Q: What does r2SCAN+rVV10 give for rhombohedral TlBiS2 (R-3m)?
A: The magnetic moment per atom is 0.00 μ_B/atom.

Task: estimate the GGA-PBEsol result for Zr3Sn (Cmcm).
Answer: fully quasi-harmonic average linear thermal expansivity at 300 K using the PBEsol functional 8.7 ×10⁻⁶ K⁻¹ and proportion of the expansion from γ > 0 modes offset by γ < 0 modes at 300 K in PBEsol 0.0 %

Q: What does r²SCAN give for LaIrGe2 (Cmcm)?
A: The ħω_p (r²SCAN) is 4.61 eV, the r2SCAN resistivity of a square wire of width 8 nm at 300 K is 31.0 μΩ-cm, the phonon-limited resistivity at 77 K from the Ziman formula (r2SCAN) is 6.28 μΩ-cm, the temperature coefficient of resistivity (TCR) due to electron-phonon scattering at 300 K, calculated with r2SCAN is 0.35 % per K, the electron transport lifetime τtr at 300 K (Drude model, r2SCAN) is 7.0 fs and the ratio of the largest to the smallest principal resistivity is 5.46.

Task: estimate the HSE result for orthorhombic NaAgSe (Cmcm).
Answer: average volume per atom 23.8 A^3/atom

Task: estimate the r2SCAN+rVV10 result for SbTeI (F-43m).
Answer: average volume per atom 37.7 A^3/atom
Measurements on SbTeI (C2/m) find a volume of 34.63 Å³/atom (diffraction).

Q: What does r²SCAN give for Cs2Pt3Pb2 (R-3m)?
A: The formation energy from the elements is 0.10 eV per atom.

Task: estimate the r²SCAN result for rhombohedral CsZn2(BO3)F2 (R32).
Answer: magnetic moment per atom 0.00 μ_B/atom

Task: estimate the anisotropic Eliashberg theory in PBEsol result for tetragonal Li5La3 (P4/mmm).
Answer: anisotropic Eliashberg Tc 5.0 K